Simulation summary

rhombohedral Al2YCNO (R-3m, No. 166), on the lattice of ScAl2CNO by HSE06 -> calculated smallest direct gap 1.779 eV
KBrI6 (C2/m) by BEEF-vdW -> calculated smallest direct gap 1.268 eV
monoclinic PbGe2SeTe2 (Cm, No. 8) by r2SCAN -> calculated smallest direct gap 0.798 eV
tetragonal ZnSr3S4 (P4/mmm, No. 123) by DD-RSH-CAM -> calculated smallest direct gap 2.918 eV
rhombohedral thallium hexafluoroantimonate (R-3, No. 148) by PBEsol+U -> calculated smallest direct gap 4.274 eV
rhombohedral Sn2Pb2MgTe5 (R3m, No. 160) by TM -> calculated smallest direct gap 0.449 eV
tetragonal Ba5Sb2OSe (P4/mmm, No. 123) by HSE06 -> calculated smallest direct gap 1.166 eV, shear modulus (Hill average) 21.71 GPa, Young's modulus (Hill average) 54.27 GPa, elastic constant C11 69.85 GPa, elastic constant C12 18.97 GPa, elastic constant C13 20.07 GPa
scheelite lutetium orthovanadate, +3% uniaxial strain along [110], other dimensions held by LDA+U -> calculated smallest direct gap 2.784 eV [lab value: unstrained LuVO4 (I41/amd): band gap = 3.87 eV (luminescence excitation spectra)]
orthorhombic NaK7O4 (Imm2, No. 44) by DD-RSH-CAM -> calculated smallest direct gap 3.286 eV
Sn3Si3N8 (Pm) by r2SCANh -> calculated smallest direct gap 2.882 eV
monoclinic tetracyanoethylene (P2_1/c, No. 14), +1.6% biaxial strain in the (010) plane by rev-vdW-DF2 -> calculated smallest direct gap 2.075 eV
monoclinic C22H14N2O2S (C2/c, No. 15), +1.6% biaxial strain in the (100) plane by LDA -> calculated smallest direct gap 1.607 eV
Ti2I5Br (Amm2) by HSE06+D3 -> calculated smallest direct gap 1.514 eV
monoclinic bismuth dioxide (C2/c, No. 15), +3% biaxial strain in the (001) plane by r2SCAN -> calculated smallest direct gap 1.379 eV [lab value: unstrained BiO2 (C2/c): optical gap = 2.0 eV (at an unstated temperature)]
hexagonal CdAt2 (P6_3mc, No. 186) by r2SCAN+rVV10 -> calculated smallest direct gap 1.802 eV
tetragonal Rb2O8IBr (I-4m2, No. 119), at 10 GPa by HSE06 -> calculated smallest direct gap 4.751 eV